Simulation summary

Crystal, Space group, Case, Theory, Computed band gap [eV], measured
ZrTiV2Co4Si4, Pm, -, PBEsol, 0.00, -
orthorhombic HfGeTe4, Cmc21, "(110) surface, 7.7 Å film", PBE0@PBE, 1.63, "bulk HfGeTe4 (Cmc21): optical gap 0.6 eV (assuming an indirect gap, at room temperature, from a Tauc plot of absorption)"
Sn2SSe3, Pm, "sheet, 2 layers", PBEsol+D3, 0.63, -
trigonal TlKBr2, P-3m1, -, HSE06@PBE, 3.97, -
Ta3NbC4, C2/m, -, r2SCAN, 0.00, -
rhombohedral Si2CGe, R3m, -, revPBE, 0.00, -
clausthalite (lead selenide), -, "(001) surface, 12.2 Å film", PBEsol, 0.84, "bulk PbSe (cubic, Fm-3m): band gap 0.28 eV (direct)"
rhombohedral ordered LiTa0.5Nb0.5O3, R3, -, HSE06@PBE, 5.54, -
L10 PdAu, P4/mmm, "(110) surface, 6.0 Å film", PBEsol, 0.00, -
orthorhombic hafnium germanate, Cmmm, "(100) surface, 6.5 Å film", HSE06@PBE, 3.43, -
Cu, -, "(0001) film, about 8 Å thick, with Rh for the outermost Cu", PBE, 0.00, -
orthorhombic PbMgS2, Pmmn, "(010) surface, 14.2 Å film", HSE06@PBE, 1.93, -